Computed values

We ran GGA-PBEsol on LiMgPtSn (No. 216) and found that its lattice parameter a is 6.415 Å. Experiment gives LiMgPtSn (F-43m) a = 6.397 Å (diffraction).
When a RhNiAs(100) slab (No. 129) (7.1 Å film) is calculated with GGA-PBE, the density of states N(E) averaged over approximately E_F ± 0.2 eV is 0.610 states/eV per atom.
We ran MACE-MPA-0 (machine-learned potential) on ZrTi₂N₃ (No. 15) and found that its elastic-constant Debye temperature T_D is 690.4 K.
When a HfTiO₄(100) slab (No. 31) (7.8 Å film) is calculated with GGA-PBE (remark: doubtful: it includes the strain energy of another functional's geometry), the γ_surf is 0.5 J/m².
When a 2D slab of 4H-SnSe₂ (3 layers) is calculated with PBE+D3(BJ), the cleavage energy is 0.4 J/m².
We ran r²SCAN on Zr on the Nb site in TiNbB₂ (No. 38) (1 in 7) and found that its lattice parameter a is 3.102 Å, its unit-cell edge length b is 3.309 Å, its unit-cell parameter c is 8.688 Å, its average distance from the dopant site to its 7 nearest neighbors is 2.468 Å and its relative change in volume per atom is 1.379 %.
When BiNbO4 (I41/amd) is calculated with GGA-PBEsol, the ΔH_f is -2.1 eV atom⁻¹.
When SnF2 (Fm-3m) is calculated with PET-MAD-S 1.6 (machine-learned potential), the K_0 is 82 GPa. As measured, SnF2 (monoclinic, C2/c) has a bulk modulus of 17.19 GPa (single crystal, 293 K, adiabatic, Hill average of single-crystal constants, ultrasonic pulse).
We ran GGA-PBE on a neutral P-on-B antisite (next to 3 N and 1 P) in B₂NP (No. 160) (28-atom cell) and found that its average outward breathing displacement of the defect's nearest neighbours is 0.275 Å and its maximum change in position of a host atom is 0.387 Å.
When Sb on the Se site in MgHgSeTe (No. 160) (1 in 7) is calculated with r²SCAN, the calculated largest energy gap near the Fermi level is 0.765 eV and the calculated electronic gap between occupied and empty levels is 0.000 eV.
We ran GGA-PBEsol on B substituting for Si (site 1 of 2) in 4H-SiC (P63mc) (1 in 16) and found that its lattice parameter a is 3.059 Å, its unit-cell parameter c is 10.01 Å, its average distance from the dopant site to its 4 nearest neighbors is 1.756 Å and its relative change in volume per atom is -2.042 %.
When a Na₃AlGeSe(010) slab (No. 46) (20.6 Å film) is calculated with HSE06@PBE, the calculated smallest direct gap is 1.194 eV.
When CdHgSSe (R3m) is calculated with GGA-PBE, the lattice parameter a is 4.312 Å, the unit-cell parameter c is 21.14 Å, the D_calc is 6.204 g/cc, the nearest-neighbor distance averaged over all atoms is 2.618 Å and the shortest interatomic distance is 2.594 Å.
When HgLi3 (Fm-3m) is calculated with PW91, the volume per atom is 17 Å3/atom. As measured, HgLi3 (Fm-3m) has a volume of 17.65 Å³/atom (diffraction).
We ran LDA on a zinc-blende SiGe(110) slab (11.9 Å film, hydrogen-capped) and found that its E_vac − E_CBM is 3.3 eV.
When P substituting for Se in Sn2SeO3 (R-3m) (1 in 4) is calculated with GGA-PBEsol, the energy of substitution is 2.3 eV.
When Co on the Cr site in CuCrO₂ (No. 12) (1 in 8) is calculated with GGA-PBEsol, the total magnetization of the cell is 3.001 μB and the largest on-site spin moment is 2.672 μB.
When a neutral Ge-on-Si antisite in GeSi₂N₄ (No. 122) (28-atom cell, from the pure elements) is calculated with GGA-PBE, the formation energy E_f is 2.4 eV.
We ran GGA-PBEsol on Ca₆AsNSb₂ (No. 225) and found that its m_e* is 0.22 m0.
We ran r²SCAN on a sheet of WMoTe4 (Pmn21) (4 layers) and found that its electronic DOS g(E_F) is 0.189 states/eV per atom.
When Te₃Se (No. 229) is calculated with r²SCAN, the ΔH_f is 0.1 eV atom⁻¹.
We ran LDA on the (010) surface of Pb3Cd2Se5 (C2/m) (12.0 Å film) and found that its calculated smallest direct gap is 1.002 eV.
When the neutral H vacancy (1-fold site) in paraelectric CsH₂PO₄ (32-atom cell) is calculated with GGA-PBEsol, the total magnetization of the cell is 1 μB and the largest on-site spin moment is 0.462 μB.
We ran TPSS on a Cd₃SSe₂(001) slab (No. 71) (17.7 Å film) and found that its electron work function is 5.0 eV.
We ran GGA-PBE on Ga on the Al site (4-fold site) in theta-Al₂O₃ (1 in 16) and found that its lattice parameter a is 11.96 Å, its unit-cell edge length b is 2.947 Å, its unit-cell parameter c is 5.682 Å, its average distance from the dopant site to its 4 nearest neighbors is 1.854 Å and its relative change in volume per atom is 0.652 %.
We ran GGA-PBEsol on an Al₃PAs₂(100) slab (No. 119) (5.9 Å film) (remark: doubtful: it includes the strain energy of another functional's geometry) and found that its γ_surf is 0.9 J/m².
When InPN₂O (No. 8) is calculated with GGA-PBEsol, the ΔH_f is -0.6 eV atom⁻¹.
When a RbFe₂As₂(101) slab (No. 139) (10.7 Å film) is calculated with GGA-PBEsol, the nearest-neighbor distance averaged over all atoms is 2.510 Å, the film thickness (nucleus to nucleus) is 9.904 Å and the shortest interatomic distance is 2.263 Å.
We ran GGA-PBE on the (100) surface of RbLiS (P4/nmm) (13.1 Å film) and found that its calculated band gap is 2.3 eV.
When BaSnPCl (No. 160) is calculated with LDA (remark: doubtful: it includes the strain energy of another functional's geometry), the ΔH_f is -1.2 eV atom⁻¹.
We ran GGA-PBEsol on As substituting for Si (next to 5 Co and 3 Fe) in Fe3Co3Si2 (R3m) (25% As) and found that its lattice parameter a is 3.937 Å, its unit-cell parameter c is 19.35 Å, its average distance from the dopant site to its 8 nearest neighbors is 2.434 Å and its relative change in volume per atom is 1.661 %.
When Al₂PAs (No. 160) is calculated with GGA-PBEsol, the calculated smallest direct gap is 2.125 eV.